Computed values

AgHg2InSe4 [I-42m] by hybrid DFT (HSE06) => calculated bandgap 0.4 eV
InHfF5 [Imm2] by DFT (r2SCAN) => atomic volume 21 Å³/atom
dimercury difluoride [I4/mmm], P = 2 GPa by HSE06+D3 (remark: doubtful: two programs disagree under rVV10) => calculated bandgap 2.1 eV
InGa5PSb5 [P3m1], lattice fixed to that of InGa5PAs5 by DFT (PBEsol) => DOS near EF (about ±0.4 eV) 0.101 states/eV per atom
TaNiGa [F-43m], +2% biaxial strain in the (001) plane, other dimensions held by PET-OMat-S (machine-learned potential) (remark: without LO-TO splitting) => highest phonon wavenumber at q = 0 (without LO–TO splitting) 248 cm-1
Cu2CdIn2Se3S2 [Cm] by DFT (r2SCAN) => atomic volume 24 Å³/atom
Sc4Au3 [R-3m] by DFT (r2SCAN) => D_calc 8.576 g cm⁻³, mean nearest-neighbour distance 2.832 Å, lattice constant a 4.723 Å, c lattice constant 23.17 Å, average of the 8 shortest interatomic distances from the Au site 2.901 Å
VW2S4 [C2/m] by DFT (r2SCAN) => atomic volume 17 Å³/atom
InAu2Sb [R-3m], +2.4% strain along the [1-100] axis, no transverse cell relaxation by DFT (LDA) (remark: doubtful: it relaxed to a cell whose proportions differ from the given one's by over 8%) => DOS near EF (about ±0.2 eV) 0.406 states/eV per atom, Fermi velocity averaged over the Fermi surface 11.06 10⁵ m/s, E(ε) − E(0) 5.766 meV per atom, σ (uniaxial, tension positive) 3.374 GPa
CuGaSe2 [P3m1] by HSEsol => atomic volume 22 Å³/atom [measured: CuGaSe2 (I-42d): volume 21.76 Å³/atom (293 K, diffraction)]
PbAl2Si2O8 [P-3] by MACE-MPA-0 (machine-learned potential) => B0 86 GPa [measured: PbAl2Si2O8 (monoclinic feldspar, C2/c): bulk modulus 76.4 GPa (single crystal, 300 K, single-crystal XRD in diamond-anvil cell)]
Li2CdGeSe2Te2 [Fmm2], +2% biaxial strain in the (010) plane by DFT (r2SCAN) (remark: without LO-TO splitting) => highest phonon wavenumber at q = 0 (without LO–TO splitting) 339 cm-1
A15 Mo3Sn by DFT (PBEsol) => Poisson's ratio (Voigt–Reuss–Hill average) 0.295, polycrystalline P-wave velocity 6.084 km/s, polycrystalline transverse sound velocity 3.280 km/s, Debye temperature from elastic constants 430.5 K
ordered GaP0.5Sb0.5 [R3m], under biaxial strain of +2.4% in the (0001) plane, other dimensions fixed by DFT (PBEsol) (remark: without LO-TO splitting) => highest phonon wavenumber at q = 0 (without LO–TO splitting) 339 cm-1
AuNO2F6 [P2/m], P = 2 GPa by r2SCAN+D3(BJ) (remark: doubtful) => calculated min. direct gap 2.490 eV
Sr2Pd2Ag [Immm], +1.5% [010]/[100] shear strain by optB88-vdW => DOS near EF (about ±0.2 eV) 0.333 states/eV per atom
Mg3ZnSn2O8 [P-3m1] by DFT (r2SCAN) (remark: doubtful) => harmonic mean of the directional hole effective masses 1.620 m₀
ordered Ga0.5Al0.5N [P4/mmm], P = 12 GPa by mBJ => calculated min. direct gap 4.211 eV
ordered AlTe0.5S0.5 [C2/m] by LDA (VWN) (remark: doubtful: it includes the strain energy of another functional's geometry) => mixing enthalpy with respect to P-3m1 AlTe and P-3m1 AlS 34.76 meV per atom
FeCu4S4 [I-42m], under uniaxial strain of +3% in the [001] direction by MACE-MPA-0 (machine-learned potential) => wavenumber of the lowest-lying optical phonon at the Brillouin zone centre (negative if imaginary) 85.43 cm-1
Sn7STe6 [R-3m] by DFT (r2SCAN) => wavenumber of the lowest-lying optical phonon at the Brillouin zone centre (negative if imaginary) -67.76 cm-1
V4ZnAlC2 [P-6m2], lattice fixed to that of V4AuAlC2 by OFR2 => DOS near EF (about ±0.2 eV) 0.606 states/eV per atom
Ga2Al2PN3 [R3m] by DFT (LDA) => ΔHf -0.9 eV per atom
K2CdBr3Cl [Cm] by hybrid DFT (HSE06) => atomic volume 32 Å³/atom